{"compound": "Hf3MnIr2", "space_group": "#123", "system": "(110) surface plane, 4.6 Å film", "method": "r2SCAN+rVV10", "maximum atom-resolved spin moment [μ_B]": 3.531}
{"compound": "Cu2MnGeS4", "space_group": "I-42m", "method": "optPBE-vdW", "maximum atom-resolved spin moment [μ_B]": 4.147, "experimental value": "Cu2MnGeS4 (Pmn21): ordered moment = 4.3 μB (for Mn, neutron diffraction)"}
{"compound": "nickel metavanadate", "space_group": "#15", "system": "(001) surface plane, 8.0 Å film", "method": "mBEEF", "maximum atom-resolved spin moment [μ_B]": 1.673}
{"compound": "VMnAl2", "space_group": "F-43m", "system": "(110) surface, 8.3 Å film", "method": "PBEsol", "remark": "doubtful", "maximum atom-resolved spin moment [μ_B]": 1.974}
{"compound": "Ba2Fe2OSe2F2", "space_group": "#139", "method": "HSE06", "maximum atom-resolved spin moment [μ_B]": 3.499}
{"compound": "Ba3IrO7", "space_group": "#127", "system": "(100) surface plane, 3.9 Å film", "method": "HSE06", "maximum atom-resolved spin moment [μ_B]": 0.446}
{"compound": "MnPt2Se6", "space_group": "C2/m", "system": "sheet, 1 layer", "method": "LDA", "maximum atom-resolved spin moment [μ_B]": 2.972}
{"compound": "Ba2CoSi2O7", "space_group": "#15", "method": "PBEsol", "maximum atom-resolved spin moment [μ_B]": 2.422}
{"compound": "dittmarite-type KH2NiPO5", "system": "(100) surface plane, 11.0 Å film", "method": "LDA", "maximum atom-resolved spin moment [μ_B]": 1.579}
{"compound": "SrReF6", "space_group": "Fm-3m", "system": "(110) surface, 9.2 Å film", "method": "HISS", "maximum atom-resolved spin moment [μ_B]": 1.813}
{"compound": "manganese gallate", "space_group": "#12", "system": "(010) surface plane, 7.5 Å film", "method": "PBEsol", "remark": "not the ground state", "maximum atom-resolved spin moment [μ_B]": 4.220}
{"compound": "NiTl2OsO6", "space_group": "#225", "method": "SCAN+rVV10", "remark": "not the ground state", "maximum atom-resolved spin moment [μ_B]": 1.732}